Calculated properties

With PBE0@PBE, we obtain for Bi2Sb2Se3Te3 (Pm) (+3% shear strain between [100] and [010]) a calculated minimum direct band gap of 0.679 eV. With PBEsol, we obtain for Be2Zn2SeSTe2 (P3m1) a calculated minimum direct band gap of 1.023 eV. With PBE, we obtain for Cd2SnGeO6 (R3) (at 8 GPa) a calculated minimum direct band gap of 1.051 eV. Calculations on Mg3CdZn4O8 (Pm) with HSE06 yield a calculated minimum direct band gap of 2.821 eV. With PBE, we obtain for YScInN3 (I4mm) a calculated minimum direct band gap of 0.696 eV. Calculations on PbCdS2 (P3m1) (on the lattice of PbCdSe2) with PBE yield a calculated minimum direct band gap of 1.585 eV. Measurements on BN (hexagonal (layered), P63/mmc) find a smallest direct gap of 6.42 eV (film, 300 K, photocurrent excitation spectroscopy). Calculations on BN (P-6m2) (+1% uniaxial strain along [11-20]) with HSE06@PBE yield a calculated minimum direct band gap of 5.797 eV. With PBE0@PBE, we obtain for InAl3P2As2 (Pmm2) (+3% biaxial strain in the (010) plane, other dimensions held) a calculated minimum direct band gap of 2.606 eV. With HSE06@PBE, we obtain for Ga8Te3Se3S2 (Pm) a calculated minimum direct band gap of 1.144 eV. In the lab, unstrained CsI (Pm-3m) shows a band gap of 6.2 eV. With PBEsol, we obtain for CsCl-type CsI (Pm-3m) (-3.6% biaxial strain in the (110) plane, other dimensions held) a calculated minimum direct band gap of 3.739 eV. With GW (G₀W₀@PBE), we obtain for SiSn (P63mc) a calculated minimum direct band gap of 0.575 eV. With HSE06, we obtain for YPaO4 (I41/amd) (+3% biaxial strain in the (001) plane) a calculated minimum direct band gap of 4.362 eV. Calculations on zinc-blende SnC (F-43m) with RPBE yield a calculated minimum direct band gap of 0.525 eV. Calculations on CsNaH2O2 (Pm) with GW (G₀W₀@PBE) yield a calculated minimum direct band gap of 5.063 eV. Calculations on Al2CS (R3m) with GW (G₀W₀@PBEsol) yield a calculated minimum direct band gap of 2.733 eV. With HSE06, we obtain for La2Sc4InGaN8 (Cmmm) a calculated minimum direct band gap of 1.012 eV. With HSE06, we obtain for HfZrSi2O8 (I-4) (on the lattice of HfZrGe2O8) a calculated minimum direct band gap of 5.878 eV. With WC, we obtain for MgInAlO4 (R3m) (+1.5% uniaxial strain along [0001], other dimensions held) a calculated minimum direct band gap of 2.645 eV. With HSE06@PBE, we obtain for HfZrO4 (P-4m2) (+3% uniaxial strain along [001]) a calculated minimum direct band gap of 6.412 eV. Calculations on Na3SbO3 (I-43m) (at 6 GPa) with HSE06@PBE yield a calculated minimum direct band gap of 4.088 eV. Experiment gives unstrained GeO2 (rutile, P42/mnm) a band gap of 4.68 eV (10 K, optical absorption). With HSE06@PBE, we obtain for rutile GeO2 (P42/mnm) (-4.5% uniaxial strain along [001], other dimensions held) a calculated minimum direct band gap of 4.072 eV. With HSE06, we obtain for Y2OTe2 (P-6m2) (-1% uniaxial strain along [0001]) a calculated minimum direct band gap of 1.787 eV. With PBE, we obtain for MgBeZn2S4 (R3m) (+2.4% uniaxial strain along [1-100], other dimensions held) a calculated minimum direct band gap of 2.645 eV. With PBE0@PBE, we obtain for KLaZr2O6 (P4/mmm) (at 2.5 GPa) a calculated minimum direct band gap of 5.851 eV. With PBE+rVV10L, we obtain for KNaMgF4 (I4mm) (-3.6% biaxial strain in the (001) plane, other dimensions held) a calculated minimum direct band gap of 6.628 eV. Calculations on SnSi2Ge3 (Imm2) with LDA yield a calculated minimum direct band gap of 0.437 eV. Calculations on PbZrO3 (Amm2) (+3.38% shear strain between [001] and [010]) with mBJ yield a calculated minimum direct band gap of 3.988 eV. Calculations on In5GaSb6 (Pm) (+2.4% uniaxial strain along [010]) with HSE06 (remark: doubtful: the step to a band edge, which was taken from another method's bands, may not hold here) yield a calculated minimum direct band gap of 0.272 eV. Calculations on InAl3P4 (R3m) with LDA yield a calculated minimum direct band gap of 1.673 eV. With HSE06, we obtain for ScYO3 (R-3c) a calculated minimum direct band gap of 4.974 eV. With LDA, we obtain for CaMgF4 (Cmmm) (+1.2% uniaxial strain along [100]) a calculated minimum direct band gap of 6.596 eV. Calculations on CdZrO3 (R3c) (-1.5% uniaxial strain along [1-100]) with optB88-vdW yield a calculated minimum direct band gap of 2.718 eV.